crystal, symmetry, system, functional, result, experimental value
tetragonal TiNb2Fe2Pd, #107, -, GAM, volume 15 Å³ per atom, -
rhombohedral molybdenum mononitride, #160, -, r2SCAN, density 9.143 g/cm³; mean distance to the nearest neighbour 2.149 Å; lattice constant a 2.847 Å; lattice constant c 17.07 Å; mean distance from the Mo site to its 6 nearest neighbours 2.174 Å, MoN (hexagonal): density 9.2 g/cm³ (298 K)
LuPt2Al3, P6/mmm, -, PET-OMAD-S (machine-learned potential), shear modulus (Hill average) 61.38 GPa; Young's modulus (Hill average) 159.1 GPa; elastic constant C11 186.5 GPa; elastic constant C12 83.83 GPa; elastic constant C13 89.80 GPa; elastic constant C33 295.4 GPa, -
Pb2MgSSe2, Imm2, -, MACE-MPA-0 (machine-learned potential), energy of formation -0.7 eV per atom, -
tetragonal MgZn2S2Se, #119, -, LDA, mean electron mass 0.17 electron masses, -
orthorhombic AgHg2GaSe2S2, #42, -, r2SCAN, volume 25 Å³ per atom, -
moganite (silica), #15, -1.5% isotropic strain within the (100) plane, HSE12s, volume 13 Å³ per atom, "unstrained SiO2 (C2/c): volume 12.67 Å³/atom (298 K, diffraction)"
rhombohedral Mg2Cd3S2Se3, #160, -, r2SCAN, lowest optical phonon at the zone centre (negative if imaginary) 26.13 cm⁻¹; mean electronic relative permittivity 5.187; long-wavelength refractive index (mean over directions) 2.277, -
rhombohedral zinc silicon nitride, #160, -, mTASK, mean electron mass 0.26 electron masses, -
monoclinic Al3BiSb2O6, #12, -, MACE-MPA-0 (machine-learned potential), transverse speed of sound in a polycrystal 3.062 km/s; elastic Debye temperature 429.8 K, -
tetragonal Al3BP4, #115, in the Ga3BP4 lattice, PBEsol, computed smallest direct gap 0.738 eV, -
Ti6Ru2CoNiCu2, I4mm, -, MS0, density of states within about 0.4 eV of the Fermi level 0.842 states/eV per atom, -
TiPdPb, F-43m, -, LDA, volume 20 Å³ per atom, -
tetragonal CdZnGe2Bi4, #82, -1.5% isotropic strain within the (001) plane, PBEsol, computed band gap 0.0 eV, -
LaCuS2, Pmma, -, r2SCAN, lowest optical phonon at the zone centre (negative if imaginary) 29.77 cm⁻¹, -
rhombohedral HgCrF6, #148, -, LDA+SOC, net moment 0.2 μB per atom, -